Computed values

Ba2 Cd1 Zn1 (Fm-3m) was studied in MS1, where its volume equals 36.3 Å³ per atom.
Within DFT (LDA), zinc-blende SiGe ((111) biaxial strain, ε = +1%) is found to have a volume of 21.6 Å³ per atom.
Within WC, L12 VIr3 is found to have a volume of 13.8 Å³ per atom. Measurements on it find a volume of 13.85 Å³/atom (diffraction).
Within r2SCAN+SOC, Rh3 Y2 Zn1 (R-3m) is found to have a volume of 17.6 Å³ per atom.
Within DFT-HSE06, Au1 In1 Sn2 (I-4m2) is found to have a volume of 24.0 Å³ per atom.
Within HSE12s, SnGe5C2 (Cmm2) is found to have a volume of 17.9 Å³ per atom.
Fr1 Rb1 Se4 (C2/m) was studied in DFT-PBEsol, where its volume equals 33.4 Å³ per atom.
As1 I6 Li2 Tl1 (R-3) was studied in WC, where its volume equals 36.1 Å³ per atom.
Within DFT-PBEsol, C1 Cs1 F1 O3 Pb1 (P-6m2) is found to have a volume of 17.8 Å³ per atom. As measured, it has a volume of 18.35 Å³/atom (293 K, diffraction).
Within DFT-r2SCAN, Cs2 O5 S1 Se1 (P1) is found to have a volume of 24.2 Å³ per atom.
Within MACE-MPA-0 (machine-learned potential), Al1 Cu3 Ga2 (P4/mmm) is found to have a volume of 13.9 Å³ per atom.
Within r2SCAN+SOC, Ga4 P4 S1 Zn1 (R3m) is found to have a volume of 20.2 Å³ per atom.